Formula	Symmetry	Functional	Result	measured
orthorhombic Cd2SnO4	-	a calculation of effective masses (r2SCAN on HSE06's structure, without spin-orbit coupling)	avg. m_h* 2.98 mₑ; electron density-of-states effective mass 0.18 mₑ; minimum directional electron effective mass 0.18 mₑ; heaviest principal electron mass 0.20 mₑ; energy separation to the next conduction band at the CBM 3.23 eV; hole density-of-states effective mass 8.15 mₑ	Cd2SnO4 (Fd-3m): electron mass = 0.22 m_e (film, method of four coefficients)
r-BS	No. 166	r²SCAN	volume per atom 14.5 Å³/atom	-
ThAg2	No. 191	r²SCAN	ρ 10.83 g/cm³; atomisation energy per atom 4.05 eV atom⁻¹; DOS at E_F 0.46 per eV per atom	-
Hg2InSe3I	No. 4	r²SCAN	ΔE_f -0.45 eV atom⁻¹	-